DFT results

- Co2NiSn2S2 in #12, (001)-plane biaxial strain: -2.25%: DFT (PBE) average volume per atom 15.7 Å^3/atom
- GeSi2N4 in #6, (100)-plane biaxial strain: +1.2%: DFT (PBE) largest N–ligand distance in the first coordination shell 1.859 Å, out-of-plane strain normal to (100) -0.904 %
- KScTi2O6 in #123, same cell size and shape as KScNb2O6: HSE06 hybrid DFT calculated E_g 2.70 eV
- Sr3FeN3 in P63/m: DFT (PBEsol) (remark: not the ground state) formation enthalpy -0.76 eV atom⁻¹
- YScB2O6 in #148, (0001)-plane biaxial strain: +3%: PET-OMat-S (machine-learned potential) average volume per atom 11.4 Å^3/atom
- willemite-II Si3N4 in I-43d, +1% uniaxial strain along [111]: DFT (PBEsol) calculated lowest direct band-gap energy E_dir 4.065 eV; vs experiment: unstrained Si3N4 (cubic spinel, Fd-3m): band gap = 4.8 eV (powder, soft X-ray absorption and emission spectroscopy)
- Sc5Al3N8 in #166, -4.5% axial strain in the [1-100] direction: r2SCAN meta-GGA average volume per atom 10.0 Å^3/atom
- Co7Pd3 in P3m1, -1% uniaxial strain along [1-100]: MEAM (force field) E_strained − E_unstrained 0.879 meV per atom, axial stress under uniaxial loading (tensile positive) -2.290 GPa
- CdSiO3 in #155: DFT (PBE) crystal density 5.923 g cm⁻³, average nearest-neighbour interatomic distance 1.913 Å, a 5.297 Å, c-axis lattice parameter 13.05 Å, mean bond length between the Si site and its 6 nearest neighbours 1.855 Å; vs experiment: CdSiO3 (phase not stated): density = 4.928 g/cm³
- NiO2 in Fd-3m, -2% biaxial strain in the (001) plane: MACE-MPA-0 (machine-learned potential) E_strained − E_unstrained 5.544 meV per atom, mean in-plane stress (negative in compression) -4.083 GPa
- GeSiO4 in #82, +2% axial strain in the [001] direction: vdW-DF-cx calculated E_g 4.79 eV
- In3AlO6 in #155, ordering with R3 symmetry, 38% of pairs unlike: r2SCAN meta-GGA (remark: doubtful: it includes the strain energy of another functional's geometry) formation enthalpy -2.18 eV atom⁻¹
- CsCl-type MnHg, +3% (111) biaxial strain, out-of-plane dimension fixed: DFT (PBE) average nearest-neighbour interatomic distance 2.866 Å, minimum first-shell distance around Mn 2.866 Å, largest Mn–ligand distance in the first coordination shell 2.942 Å
- TiCoNi2Al2 in #38, 12 GPa: r2SCAN meta-GGA largest Ni–ligand distance in the first coordination shell 2.985 Å, dilatation ΔV/V -5.985 %
- CrAl2B6 in R-3m: r2SCAN meta-GGA (remark: doubtful: it includes the strain energy of another functional's geometry) formation enthalpy -0.15 eV atom⁻¹
- ZnPbS2 in P4mm, at 4 GPa: rev-vdW-DF2 a 4.781 Å, c-axis lattice parameter 3.674 Å, crystal density 6.657 g cm⁻³, average nearest-neighbour interatomic distance 2.547 Å, minimum first-shell distance around Pb 3.015 Å, largest Pb–ligand distance in the first coordination shell 3.015 Å